Sr2TiRuO6 [P4/mmm], at 3 GPa by DFT (r2SCAN) => electronic density of states near the Fermi level (within about 0.2 eV) 0.132 states/eV per atom, degree of spin polarisation around EF -85.44 %, max. atomic spin moment ms 1.419 Bohr magnetons
hexagonal ordered Sn0.5Ge0.5 [P6_3/mmc] by DFT (LDA) => formation energy 0.16 eV/atom
orthorhombic ordered Zr0.5Ti0.5Si2 [F222], applied [100]–[010] shear of +1.5% by DFT-PBE => electronic density of states near the Fermi level (within about 0.2 eV) 0.354 states/eV per atom, strain energy Es 1.037 meV per atom, shearing stress (τ) 1.438 GPa
LaMn2Si2 [I4/mmm], +3% biaxial strain in the (001) plane by DFT-PBEsol => a 4.085 Å, c-axis length 10.18 Å, density ρ 5.961 g/cc, average distance from each atom to its closest neighbor 2.539 Å, minimum distance from La to its nearest neighbors 3.178 Å, largest La–ligand distance in the first coordination shell 3.264 Å [experiment: unstrained LaMn2Si2 (I4/mmm): a = 4.108, c = 10.685 Å (diffraction)]
rhombohedral ZnBi2SiO6 [R3] by DFT-PBE => volume per atom 12.2 Å^3/atom
orthorhombic ordered Ge0.25Si0.75O2 [Immm], applied [010]–[001] shear of +3% by hybrid DFT (HSE06) => computed Eg (direct) 5.446 eV
trigonal Pb3SeTe2 [P3m1] by DFT-PBEsol => formation energy -0.19 eV/atom
BiSbTe3, 2D form, -3% in-plane biaxial strain by DFT-PBEsol => CBM depth below vacuum 3.84 eV
monoclinic CdCuW2O8 [P2] by PET-OMAD-S (machine-learned potential) => lowest zone-center optical phonon frequency (negative if imaginary) 69.83 cm^-1
Pb3SnNb2O9 [P4/mmm] by DFT-PBEsol => electronic density of states near the Fermi level (within about 0.4 eV) 0.289 states/eV per atom
cubic TlAlO2 [Fd-3m] by DFT (LDA) => computed Eg (direct) 2.393 eV
zinc oxide by HSE06@PBE => computed Eg 2.52 eV [experiment: band gap 3.3 eV (adamantine, 300 K)]
aphthitalite (K3NaS2O8), biaxial ε∥ = +2.4%, (10-10) plane by DFT (LDA) => computed Eg 5.09 eV
tetragonal CrTaC2 [P4/mmm] by MACE-MPA-0 (machine-learned potential) => C44 127.5 GPa, Poisson's ratio (Voigt–Reuss–Hill average) 0.277, vL (polycrystal) 6.805 km s⁻¹, polycrystalline shear wave velocity 3.783 km s⁻¹, ΘD (elastic) 581.9 K
WVAs2Cl2 [P-6m2], at 2 GPa by DFT (LDA) => electronic density of states near the Fermi level (within about 0.2 eV) 0.608 states/eV per atom
HfZrO4 [Pmmn], +0.75% biaxial strain in the (001) plane by PET-OMAD-S (machine-learned potential) => volume per atom 11.1 Å^3/atom
tetragonal InGe2NbO6 [P4/mmm] by DFT (r2SCAN) => mh* (harmonic average over directions) 0.986 mₑ
InAl2As3 [Imm2] by GW (G₀W₀@PBEsol) => computed Eg (direct) 1.611 eV
cubic double perovskite barium zinc tungstate by LAK => computed Eg (direct) 3.572 eV
rhombohedral InNbCS [R3m] by optB88-vdW => CBM effective mass 0.92 mₑ
monoclinic Ni3Sn2Sb2 [C2/m], biaxial ε∥ = +2%, (001) plane by DFT-PBE => a 12.59 Å, b-axis lattice constant 4.177 Å, c-axis length 5.217 Å, density ρ 8.163 g/cc, average distance from each atom to its closest neighbor 2.622 Å, minimum distance from Sn to its nearest neighbors 2.666 Å
monoclinic ZrCS [C2/m], biaxial ε∥ = -2%, (001) plane by DFT-PBE => largest Zr–ligand distance in the first coordination shell 2.723 Å, out-of-plane strain ε⊥ for the (001) orientation 1.461 %
IrNiSi [F-43m] by DFT (r2SCAN) => volume per atom 13.9 Å^3/atom
monoclinic Ag3Cu3Sn2 [Pm], biaxial ε∥ = +1.6%, (001) plane by DFT-PBEsol => computed Eg 0.00 eV